Computed values

At the GGA-PBE level, FeSi (P6/mmm) shows a cell volume per atom of 13 Å³/atom.
At the SevenNet-0+D3(BJ) (machine-learned potential) level, WSSe (P3m1) shows a cell volume per atom of 19 Å³/atom.
According to PET-MAD-S 1.6 (machine-learned potential), Zn4CdS4Se (R3m) (-0.75% biaxial strain in the (0001) plane) has a cell volume per atom of 21 Å³/atom.
According to GGA-PBE, bcc Fe (Im-3m) has a cell volume per atom of 11 Å³/atom. When it is measured, the volume is 11.78 Å³/atom (298 K, diffraction).
According to LDA, GaInSb2 (P3m1) has a cell volume per atom of 31 Å³/atom.
At the GGA-PBEsol level, HgZn3SeTe3 (R3m) shows a cell volume per atom of 28 Å³/atom.
According to PET-OMat-S (machine-learned potential), Ta3Se4 (C2/m) has a cell volume per atom of 20 Å³/atom.
At the PET-OMat-S (machine-learned potential) level, Co2Ni2SiGe (P-6m2) (at 6 GPa) shows a cell volume per atom of 11 Å³/atom.
According to GGA-PBE, PbSi7C8 (P3m1) has a cell volume per atom of 11 Å³/atom.
At the SevenNet-0 (machine-learned potential) level, Ag2NiSn (Pm) shows a cell volume per atom of 18 Å³/atom.
According to r2SCAN+D4, Sb2Te3 (R-3m) (+2% biaxial strain in the (0001) plane) has a cell volume per atom of 34 Å³/atom. Experiment gives unstrained Sb2Te3 (R-3m) a volume of 31.97 Å³/atom (302 K, diffraction).
According to GGA-PBE, Zr2YNaO6 (Amm2) has a cell volume per atom of 14 Å³/atom.
According to GGA-PBE, VNbC2 (P-6m2) has a cell volume per atom of 11 Å³/atom.
According to CHGNet 0.3.0 (machine-learned potential), ZrHfO4 (P2_1/c) (+1.5% biaxial strain in the (001) plane) has a cell volume per atom of 13 Å³/atom.
At the PET-OMat-S (machine-learned potential) level, MnPdPtCo (Pmmm) (remark: not the ground state) shows a cell volume per atom of 14 Å³/atom.
At the EAM (force field) level, NiCoFe2 (Pmmm) shows a cell volume per atom of 11 Å³/atom.
At the GGA-PBEsol level, Sn2Ge3SiN8 (Cm) (-1.2% uniaxial strain along [001]) shows a cell volume per atom of 11 Å³/atom.
At the SevenNet-0 (machine-learned potential) level, MgCdZn6S8 (P-42m) shows a cell volume per atom of 21 Å³/atom.
At the MACE-MPA-0 (machine-learned potential) level, GaNbSr2O6 (Fm-3m) shows a cell volume per atom of 13 Å³/atom.
According to GGA-PBEsol, GaAl3O6 (R-3) (R-3 order with 50% unlike pairs) has a cell volume per atom of 9 Å³/atom.
At the PBE+D3(BJ) level, Re2S3Se (P3m1) shows a cell volume per atom of 17 Å³/atom.
According to SevenNet-l3i5+D3(BJ) (machine-learned potential), Nb3Ta3Br16 (Cm) (+1% biaxial strain in the (001) plane) has a cell volume per atom of 26 Å³/atom.
At the SevenNet-0 (machine-learned potential) level, GeLaYO4 (I4mm) shows a cell volume per atom of 14 Å³/atom.
According to AM05, Zn5Hg3S8 (P3m1) (+2% biaxial strain in the (0001) plane) has a cell volume per atom of 22 Å³/atom.